HSE06 predicts that Ca2Hf3O8 (space group C2/m, monoclinic) (+0.75% shear strain between [100] and [010]) has a calculated Eg of 5.82 eV.
HSE12 predicts that NbCoRuSi2 (space group I-4m2, tetragonal) (remark: doubtful: the cells may be in different spin or electronic states, so their differences needn't come from the stated change) has a lowest ω_opt(Γ) (< 0 if imaginary) of 88.25 cm^-1.
HSE06 gives TiAl3Co4 (space group Im-3m, cubic) a density of states within about 0.4 eV of the Fermi energy of 0.397 states/eV per atom and a highest zone-center phonon frequency of the computed cell of 391.5 cm^-1.
LDA gives α-FeSi2 (-2.4% biaxial strain in the (001) plane) a mean atomic volume of 11.6 Å³/atom. In the lab, unstrained FeSi2 (P4/mmm) shows a volume of 12.88 Å³/atom (diffraction).
r2SCAN+SOC predicts that ZnHfBi (space group P4/nmm, tetragonal) has a formation energy from the elements of -0.18 eV/atom.
PBEsol predicts that LaLu2In (space group P4/mmm, tetragonal) (remark: without LO-TO splitting) has a maximum zone-center phonon frequency (no LO-TO splitting) of 128 cm^-1.
r2SCAN-L predicts that Ti3MoC4 (space group R-3m, rhombohedral) has a formation energy from the elements of -0.78 eV/atom.
LDA predicts that InGa3PSb2As (space group Pmm2, orthorhombic) (-3% uniaxial strain along [001]) has a mean atomic volume of 25.2 Å³/atom.
SevenNet-0 (machine-learned potential) gives CsNaCrCl6 (space group P312, trigonal) a formation energy from the elements of -1.47 eV/atom.
r2SCAN predicts that GaAlB2N4 (space group Amm2, orthorhombic) (+1.6% biaxial strain in the (001) plane) has a mean atomic volume of 8.4 Å³/atom.
r2SCAN+D3(BJ) gives GaAsO4 (space group F-43m, cubic) a static dielectric constant κ of 5.0.
PET-OMAD-S (machine-learned potential) predicts that KSnH (space group Ama2, orthorhombic) has a bulk modulus B0 of 15 GPa.